[PBEsol] BaSr2Ti3O9 (P-3m1, #164), (0001) biaxial strain, ε = +1.5%: strain normal to the (0001) plane = -0.890 %
[PBE] Hf2ZrC2N (P3m1, #156), (0001) biaxial strain, ε = -1.2%: volume = 12.2 Å³/atom
[SevenNet-l3i5 (machine-learned potential)] Pt5HgP (P4/mmm), +2.4% biaxial strain in the (001) plane: energy relative to the unstrained cell = 14.12 meV/atom, mean in-plane stress, positive in tension = 5.513 GPa
[PET-MAD-S 1.6 (machine-learned potential)] Ti2RuFeO6 (R3, #146), -0.75% axial strain in the [11-20] direction: volume = 9.8 Å³/atom
[PBEsol] defect chalcopyrite HgAl2Te4, at p = 2 GPa: hole mass (harmonic mean over directions) = 0.225 m_e
[PBE+SOC] HfPtSe2Te2 (P2/m, #10) (remark: doubtful): density of states within about 0.2 eV of the Fermi level = 0.323 states/eV per atom
[GFN1-xTB (tight binding)] SbB7N8 (Amm2): volume = 10.5 Å³/atom
[LDA+SOC] ZrReS4 (P-6m2, #187), ε_biax = +1% in the (0001) plane, all other strains zero: theoretical band gap = 0.00 eV
[PBEsol] ScVGaAs (Pmn21), at 12 GPa: lattice constant a = 3.636 Å, lattice constant b = 6.502 Å, lattice constant c = 5.026 Å, density = 6.724 g/cm³, mean distance to the nearest neighbour = 2.492 Å, shortest distance from As to its first shell of neighbours = 2.486 Å
[PBE] TiSiC2 (P6_3mc, #186), in the HfSiC2 lattice: mean electron mass = 0.51 m_e
[PBE+U] rutile NiF2, (001) biaxial strain, ε = +1.2%: net moment = 0.00 μB/atom
[SevenNet-0 (machine-learned potential)] TaZrTi2O8 (Cmm2, #35): bulk modulus = 196 GPa
[GLLB-SC] NaAuBr2 (R-3m, #166), at p = 1 GPa: mean electron mass = 0.30 m_e
[rSCAN] NaCl-type CuO: density of states within about 0.2 eV of the Fermi level = 0.723 states/eV per atom, mean Fermi velocity = 4.682 10⁵ m/s
[GFN1-xTB (tight binding)] ordered MoS0.5Se1.5, isolated sheet, ε_biax = -0.8% in plane: energy relative to the unstrained cell = 1.263 meV/atom, mean in-plane stress, positive in tension = -0.799 N/m
[PET-OMAD-S+D3(BJ) (machine-learned potential)] Hf3ZrS3Se5 (P3m1), +3.6% biaxial strain in the (0001) plane, other dimensions held: energy relative to the unstrained cell = 24.32 meV/atom, mean in-plane stress, positive in tension = 4.685 GPa
[PET-MAD-S 1.6 (machine-learned potential)] Li2AgSb (Cmcm), +2.4% biaxial strain in the (001) plane (remark: without LO-TO splitting): top optical phonon = 315 cm-1
[PBEsol] CdTi4P4S (I4/mmm, #139), at p = 16 GPa: density of states within about 0.2 eV of the Fermi level = 0.572 states/eV per atom
[PBEsol] VSn2 (P6_422, #181): density of states within about 0.2 eV of the Fermi level = 0.710 states/eV per atom, spin polarisation near the Fermi level = 29.49 %, largest spin moment on one atom = 0.507 μB
[PBEsol] SnGeBi2Te5 (Cm, #8): theoretical band gap = 0.00 eV
[LDA] VTaSi2 (Pmmm): density = 8.635 g/cm³, mean distance to the nearest neighbour = 2.523 Å, lattice constant a = 3.355 Å, lattice constant b = 3.768 Å, lattice constant c = 4.381 Å, mean distance from the Ta site to its 12 nearest neighbours = 2.724 Å
[PBE] InAlPAs (P3m1), -1.6% biaxial strain in the (0001) plane: volume = 24.3 Å³/atom
[PBE] BiFeO3 (P4mm, #99) (remark: not the ground state): volume = 14.0 Å³/atom; vs measured: BiFeO3 (R3c): volume = 12.40 Å³/atom (10 K, diffraction)
[PBEsol] ordered Hf0.75Ti0.25N (Pm-3m, #221): lattice constant a = 4.436 Å, density = 12.16 g/cm³, mean distance to the nearest neighbour = 2.218 Å